{"formula": "HfCoNiSi2", "sg": "I-4m2", "case": "-0.8% biaxial strain in the (001) plane", "xc": "PET-MAD-S 1.6 (machine-learned potential)", "cell volume per atom [A^3/atom]": 13}
{"formula": "NbLaSr2O6", "sg": "P4/mmm", "xc": "r2SCAN", "cell volume per atom [A^3/atom]": 16}
{"formula": "Ni2Mn", "sg": "P-3m1", "xc": "r2SCAN", "cell volume per atom [A^3/atom]": 10}
{"formula": "Ni3TaGeSi3", "sg": "Pm", "xc": "PBE", "cell volume per atom [A^3/atom]": 14}
{"formula": "wurtzite SiGe", "sg": "P63mc", "case": "+1.2% biaxial strain in the (0001) plane", "xc": "PBEsol", "cell volume per atom [A^3/atom]": 22}
{"formula": "PtZrS2Se2", "sg": "C2/m", "xc": "LDA", "cell volume per atom [A^3/atom]": 20}
{"formula": "FeB-type ZrSi", "xc": "PBEsol", "cell volume per atom [A^3/atom]": 17, "measured": "volume = 17.41 Å³/atom (diffraction)"}
{"formula": "ordered W0.5Mo0.5Se1.5Te0.5", "sg": "P3m1", "xc": "PBE+D3(BJ)", "cell volume per atom [A^3/atom]": 21}
{"formula": "BaSe", "sg": "P63/mmc", "case": "0.5 GPa, relaxed from P63/mmc", "xc": "r2SCAN", "cell volume per atom [A^3/atom]": 36, "measured": "BaSe (Fm-3m) at ambient pressure: volume = 35.94 Å³/atom (diffraction)"}
{"formula": "elpasolite InNaCs2F6", "xc": "PET-MAD-S 1.6 (machine-learned potential)", "cell volume per atom [A^3/atom]": 18, "measured": "volume = 17.65 Å³/atom (diffraction)"}
{"formula": "PbSn2Te3", "sg": "P-3m1", "xc": "PBEsol", "cell volume per atom [A^3/atom]": 32}
{"formula": "PbBa2O4", "sg": "Pbam", "xc": "r2SCAN", "cell volume per atom [A^3/atom]": 18, "measured": "PbBa2O4 (I4/mmm): volume = 17.53 Å³/atom (diffraction)"}
{"formula": "Sc2Ge2Te5", "sg": "P-3m1", "xc": "LDA", "cell volume per atom [A^3/atom]": 27}
{"formula": "Fe", "sg": "I4/mmm", "case": "+0.8% uniaxial deformation along [100]", "xc": "SevenNet-0 (machine-learned potential)", "cell volume per atom [A^3/atom]": 11, "measured": "unstrained Fe (Im-3m): volume = 11.70 Å³/atom (8 K, diffraction)"}
{"formula": "MoFeCa2Sb4", "sg": "P-4m2", "case": "6 GPa", "xc": "PBE", "cell volume per atom [A^3/atom]": 22}
{"formula": "ZrS2", "sg": "P42/nmc", "xc": "PBEsol", "cell volume per atom [A^3/atom]": 20}
{"formula": "ordered In0.75Ga0.25Te", "sg": "P3m1", "case": "-2% isotropic strain within the (0001) plane", "xc": "PBE+D3", "cell volume per atom [A^3/atom]": 34}
{"formula": "In2NAs", "sg": "P-4m2", "xc": "SCAN", "cell volume per atom [A^3/atom]": 21}
{"formula": "InGaSe2", "sg": "P-6m2", "case": "+0.8% biaxial strain in the (0001) plane", "xc": "PET-OMAD-S+D3(BJ) (machine-learned potential)", "cell volume per atom [A^3/atom]": 25}
{"formula": "perovskite AlSc3N", "xc": "MACE-MPA-0 (machine-learned potential)", "cell volume per atom [A^3/atom]": 17}
{"formula": "MnPdNi6", "sg": "P4/mmm", "xc": "MACE-MPA-0 (machine-learned potential)", "cell volume per atom [A^3/atom]": 12}
{"formula": "GaAlIn2N4", "sg": "Pmm2", "xc": "PBE+D3(BJ)", "cell volume per atom [A^3/atom]": 13}
{"formula": "Zn2Sn3O5", "sg": "R-3m", "xc": "vdW-DF-cx", "cell volume per atom [A^3/atom]": 14}
{"formula": "ordered Sn0.25Si0.25Ge0.5", "sg": "P3m1", "case": "6 GPa", "xc": "LDA", "cell volume per atom [A^3/atom]": 22}